{"compound": "cubic strontium titanate", "space_group": "Pm3̄m", "method": "r²SCAN", "K0 [GPa]": 189, "lab value": "bulk modulus = 174.1 GPa (adiabatic)"}
{"compound": "CoNi₃H₄", "space_group": "Pm3̄m", "method": "r²SCAN", "G [GPa]": 71, "Young's modulus of elasticity [GPa]": 189}
{"compound": "CuAlBPN4", "space_group": "I-4", "method": "r²SCAN", "K0 [GPa]": 268}
{"compound": "HfTaCo₃Ga", "space_group": "Cmc2₁", "method": "r²SCAN", "remark": "the magnetic order is undecided", "net magnetic moment μ [μB per atom]": 0.00}
{"compound": "Ti₃O", "space_group": "P6₃22", "method": "r²SCAN", "cell volume per atom [Å³ per atom]": 13.5, "lab value": "Ti3O (P-31c): volume = 13.72 Å³/atom (diffraction)"}
{"compound": "MgF₂ (magnesium fluoride)", "space_group": "P2/m", "method": "r2SCAN+rVV10", "K0 [GPa]": 56, "lab value": "MgF2 (rutile, P42/mnm): bulk modulus = 99.6 GPa (isothermal, converted from adiabatic, ultrasonic)"}
{"compound": "InNb₈O₁₄", "space_group": "Pbam", "method": "r²SCAN", "mass density [g/cc]": 6.28, "decomposition energy ΔEd (compound minus competing phases) [meV per atom]": 42, "atomisation energy per atom [eV per atom]": 6.61, "total DOS at the Fermi energy [per eV per atom]": 0.13}
{"compound": "NbReO6", "space_group": "P-421m", "method": "r2SCAN+rVV10", "cell volume per atom [Å³ per atom]": 12.1}
{"compound": "Zn₂AsBr", "space_group": "I4̄2d", "method": "r2SCAN+rVV10", "G [GPa]": 17, "Young's modulus of elasticity [GPa]": 45}
{"compound": "FeGa", "space_group": "P4/mmm", "method": "r²SCAN", "cell volume per atom [Å³ per atom]": 12.9, "lab value": "FeGa (R-3m): volume = 13.33 Å³/atom (diffraction)"}
{"compound": "HfMo₆S₁₄I₄Br₂Cl₆", "space_group": "C2/m", "method": "r2SCAN+D4", "K0 [GPa]": 16}
{"compound": "Bi₈In₃IrTa₃SbO₂₈", "space_group": "P1", "method": "HSE06", "calculated VBM–CBM gap [eV]": 2.39}